Task: estimate the MACE-MPA-0+D3(BJ) (machine-learned potential) result for ordered MoSe1.5Te0.5 (space group P3m1) (ε_biax = -2% in the (0001) plane).
Answer: mean atomic volume 20.8 Å3/atom

Measurements on Nb3Pt (Pm-3n) at ambient pressure find a volume of 16.96 Å³/atom (diffraction).
Task: estimate the PET-OMat-S (machine-learned potential) result for A15 Nb3Pt (space group Pm-3n) (at 8 GPa).
Answer: mean atomic volume 16.9 Å3/atom

Task: estimate the DFT-PBEsol result for ordered Cs0.5Li0.5TaO3 (space group Fm-3m).
Answer: mean atomic volume 13.0 Å3/atom

As measured, IK (Fm-3m) at ambient pressure has a volume of 44.09 Å³/atom (diffraction).
Task: estimate the PET-MAD-S 1.6 (machine-learned potential) result for NaCl-type IK (under an applied pressure of 4 GPa).
Answer: mean atomic volume 36.2 Å3/atom